DFT results

CdCl2-type NiCl2 (space group R-3m) was studied in DFT (LDA), where its εs equals 9.
Within PBE+D3, potassium titanyl arsenate (KTiO(AsO4)) (space group #33) is found to have an εs of 22. In experiments on it, the static permittivity is 18.
Within revPBE+D3, alpha-lithium orthoborate is found to have an εs of 7. Measurements on Li3BO3 (P21/c) find a static permittivity of 5 (ceramic, microwave frequency, sintered at 600 C).
Within DFT (PBEsol), green phase BaSm2CuO5 is found to have an εs of 23. Measurements on BaSm2CuO5 (Pnma) find a static permittivity of 19.6 (ceramic, at 11.36 GHz).
Within r²SCAN+rVV10, CaTe2O5 (space group #14) is found to have an εs of 13. Experimentally, CaTe2O5 (phase not stated) has a static permittivity of 19.3 (ceramic, at 10 GHz).
Within B3LYP, β-lithium gallate is found to have an εs of 7. As measured, it has a static permittivity of 8.5 (for longitudinal-wave transducer element).
Within DFT (r2SCAN), ZnWO4 (space group P2/c) is found to have an εs of 17. In experiments on it, the static permittivity is 16.6.
Ba2ZnSi2O7 (space group C2/c) was studied in PBE+D3, where its εs equals 10. In experiments on it, the static permittivity is 7 (polycrystal, microwave measurement).
Within r²SCAN+D3, Ca2InNbO6 (space group #14) is found to have an εs of 26. Measurements on Ca(In0.5Nb0.5)O3 (alloy, perovskite) find a static permittivity of 30 (ceramic, microwave frequency).
Within r²SCANh, BaLa2ZnO5 (space group #140) is found to have an εs of 30. In experiments on it, the static permittivity is 20.3 (ceramic, at microwave frequency).
Within hybrid DFT (HSE06), rock-salt potassium bromide (space group #225) is found to have an εs of 5. Experimentally, it has a static permittivity of 4.52 (4.2 K).
Within DFT (PBEsol), rhombohedral boron carbide (space group #166) is found to have an εs of 9. Measurements on it find a static permittivity of 10 (rhombohedral).
InI (space group Cmcm) was studied in HSEsol, where its εs equals 41. Experimentally, it has a static permittivity of 26 (orthorhombic, 298 K).
potassium metavanadate (KVO3) (space group #57) was studied in revPBE+D3, where its εs equals 11. When it is measured, the static permittivity is 9.5 (single crystal, along c).
Within r²SCAN0, BaEr2ZnO5 (space group #62) is found to have an εs of 17. As measured, BaEr2ZnO5 (Pnma) has a static permittivity of 16.3 (ceramic, at 9.9 GHz).
defect stannite HgIn2Te4 was studied in r²SCAN+rVV10, where its εs equals 14. Experiment gives it a static permittivity of 11.06 (defect stannite, single crystal, in the basal plane, 300 K, infrared reflectivity).
layered perovskite neodymium dititanate was studied in hybrid DFT (HSE06), where its εs equals 36. In experiments on Nd2Ti2O7 (P21), the static permittivity is 36 (ceramic, at 9.1 GHz).
Within r²SCAN+rVV10, magnesium thiogallate (MgGa2S4) (space group #15) is found to have an εs of 9.
Within PBEsol+U, yttrium iron garnet (YIG) (remark: on the crystal relaxed again in that, with a U of 3.5 eV on Fe) is found to have an εs of 18. When it is measured, the static permittivity is 16 (garnet, microwave substrate).
MgFe2O4 (space group Imma) was studied in HSE06+D3 (remark: D3 may have made this false), where its εs equals 14. As measured, MgFe2O4 (Fd-3m) has a static permittivity of 9.66 (298 K, at 4.5 GHz, quenched from 1200 C).
Within DFT (PBE), BaNd2ZnO5 (space group I4/mcm) is found to have an εs of 32. When it is measured, the static permittivity is 22.6 (ceramic, at 8.9 GHz).
Within PBE+D3, YVO4 (space group I41/amd) is found to have an εs of 12. As measured, it has a static permittivity of 11.03 (polycrystal, microwave TE01δ resonator).
antiferroelectric orthorhombic lead hafnate was studied in HSE06+D3, where its εs equals 80. In experiments on it, the static permittivity is 390 (300 K, at 100 kHz).
Within hybrid DFT (HSE06), Ba3ZnSb2O9 (space group #194) is found to have an εs of 23. Measurements on it find a static permittivity of 13 (ceramic, at 7.7 GHz).
Within DFT (PBEsol), brucite magnesium hydroxide is found to have an εs of 8. In experiments on Mg(OH)2 (P-3m1), the static permittivity is 8.9 (brucite).
Within r²SCAN+D4, beryllonite (NaBePO4) (space group P21/c) is found to have an εs of 6.
Within RPBE, double perovskite strontium yttrium tantalate is found to have an εs of 36. In the lab, Sr(Y0.5Ta0.5)O3 (alloy, perovskite) shows a static permittivity of 28 (ceramic, microwave frequency).
zinc aluminate spinel was studied in r²SCAN0, where its εs equals 8. In experiments on it, the static permittivity is 8.5 (microwave dielectric measurement).
lime (calcium oxide) was studied in DFT (r2SCAN), where its εs equals 14. As measured, it has a static permittivity of 12.2 (single crystal, 298 K).
beryllium aluminum silicate (Be3Al2Si6O18) (space group #192) was studied in r²SCANh, where its εs equals 5. Experiment gives Be3Al2Si6O18 (P6/mcc) a static permittivity of 6.75 (beryl).
Within BLYP, nickel orthoborate (Ni3(BO3)2) (space group #58) is found to have an εs of 11.
Within HSEsol, cubic gallium antimonide is found to have an εs of 15. Experimentally, GaSb (F-43m) has a static permittivity of 15.69 (table mostly at 300 K).